* lithium yttrium telluride LiYTe2 in I4_1/amd: PBEsol (remark: doubtful) ε(0) 21.7
* Th2N2Se in P-3m1, -1% [1-100] uniaxial strain: PBEsol ε(0) 21.3
* Ruddlesden-Popper K3Zn2F7, under biaxial strain of +2.4% in the (100) plane: r²SCAN ε(0) 8.3
* SrAgSCl in P4/nmm, -2.4% [001] uniaxial strain: r²SCAN ε(0) 27.0
* barium indium telluride BaIn2Te4 in P4/nbm: PBEsol (remark: doubtful) ε(0) 13.4
* Mg4AlGa3As4O4 in P1: r²SCAN ε(0) 11.9
* zinc-blende BP in F-43m: PBEsol ε(0) 9.5; vs lab value: static permittivity 11
* hafnium lead oxide Hf3PbO8 in Immm, under biaxial strain of -2% in the (001) plane: PBEsol ε(0) 24.9
* potassium hydride KH in R3m: PBEsol ε(0) 7.6
* TlScF6 in R-3: r²SCAN ε(0) 8.2
* Cs2SiS3 in C2/m, -2.25% [010] uniaxial strain: r²SCAN ε(0) 7.1
* Ba2LuSbO6 in R-3m, using the Ba2LuBiO6 cell parameters: PBEsol ε(0) 33.7
* strontium lanthanum tin oxide SrLa2SnO6 in R-3: PBEsol ε(0) 19.1
* K3Li2I5 in Imm2: r²SCAN ε(0) 5.4
* rubidium strontium tin selenide Rb2SrSn2Se4 in C2/m: PBEsol (remark: doubtful) ε(0) 16.4
* lithium barium telluride Li2BaTe2 in P-3m1: PBEsol ε(0) 10.4
* indium gallium aluminum oxide In5GaAl2O12 in P1: PBEsol ε(0) 12.2
* LuAsO4 in I41/a: r²SCAN+D3(BJ)-ATM ε(0) 12.1
* NaZnAsO4 in I-4, -1% [100] uniaxial strain: r²SCAN ε(0) 6.5
* K6Au4BrCl in I4/mmm: r²SCAN (remark: doubtful) ε(0) 8.9
* elpasolite Cs2NaLuF6: r²SCAN ε(0) 7.3
* BaPbCl4 in P4/mmm: LDA ε(0) 17.1
* AgTlGeSe4 in I-4: r²SCAN (remark: doubtful) ε(0) 14.3
* InAl4Sb5 in I-4m2, -0.8% biaxial strain in the (001) plane: r²SCAN ε(0) 12.3
* indium niobium oxide InNbO4 in Pnc2, under biaxial strain of -1.2% in the (001) plane: PBEsol ε(0) 19.9
* BaSrSe2O6 in R-3, +0.5% [1-100] uniaxial strain: PBEsol ε(0) 11.4
* GaAl3SbAs3 in Pmm2: r²SCAN+D4 (remark: doubtful) ε(0) 11.4
* CdIn2SiO6 in R3, +0.75% biaxial strain in the (0001) plane: r²SCAN ε(0) 14.1
* magnesium oxide MgO in P4_2/mnm: PBEsol ε(0) 5.8; vs lab value: MgO (cubic, Fm-3m): static permittivity 9.65 (298 K)
* CsNa2SbSe4 in I-42m: PBEsol ε(0) 8.3
* Mg3Hf2TiIr3Al3 in Imm2, biaxially strained by +1.5% in the (001) plane, cell otherwise fixed: r²SCAN ε(0) 37.7
* Sc2Se3 in R-3c: PBEsol (remark: doubtful) ε(0) 25.7